Calculated properties

CuSi (space group Pm-3m) was studied in PBEsol, where its cell volume per atom equals 13.1 Å³/atom. Within PBEsol, Pd6InSn (space group Fm-3m) (remark: without LO-TO splitting) is found to have a highest-frequency Γ mode without LO–TO splitting of 214 1/cm. Within r2SCAN, orthorhombic Al3Ru (space group Cmcm) is found to have a density of states within about 0.2 eV of the Fermi energy of 0.337 states/eV per atom. Cu3GeN (space group Pm-3m) was studied in MS2, where its calculated electronic band gap equals 0.00 eV. Within TASK, monoclinic SnGe5S2Te4 (space group Cm) is found to have a mh* (harmonic average over directions) of 0.207 m₀. Within r2SCAN, trigonal HgPb2S2Se (space group P-3m1) is found to have an electron band mass of 0.21 m₀. When unstrained GaLiSe2 (Pna21) is measured, the band gap is 3.13 eV (295 K, optical transmittance). tetragonal GaLiSe2 (space group P-4m2) (keeping the LiGaS2 lattice) was studied in PBEsol+SOC, where its calculated lowest direct bandgap equals 1.660 eV. monoclinic MoBa3O6 (space group C2/m) (-0.75% isotropic strain within the (001) plane) was studied in HSE06, where its cell volume per atom equals 16.6 Å³/atom. Within r2SCAN, rhombohedral Nb2VC2 (space group R-3m) is found to have a density of states within about 0.2 eV of the Fermi energy of 0.408 states/eV per atom, a directionally averaged bare plasma frequency of 4.852 eV, an intraband plasma frequency ωp (E ∥ ab) of 4.687 eV, a c-axis Drude plasma frequency of 5.167 eV, a mean ρ0 × λ over crystal directions of 12.57 10⁻¹⁶ Ω m² and a basal-plane ρλ of 13.32 10⁻¹⁶ Ω m². hexagonal VTe2 (space group P-6m2) (+2% isotropic strain within the (0001) plane) was studied in PBEsol+DMFT, where its largest persistent d-electron local moment in the paramagnet equals 0.835 μ_B, its largest instantaneous d-electron local moment equals 2.025 μ_B and its quasiparticle mass renormalisation equals 1.874. cubic InAgLaAl (space group F-43m) was studied in LDA, where its bulk modulus equals 75 GPa. Within SevenNet-0 (machine-learned potential), MgY3C (space group Pm-3m) (+2% uniaxial strain along [110]) is found to have a min. optical phonon freq. at Γ (imag. as negative) of 95.21 1/cm.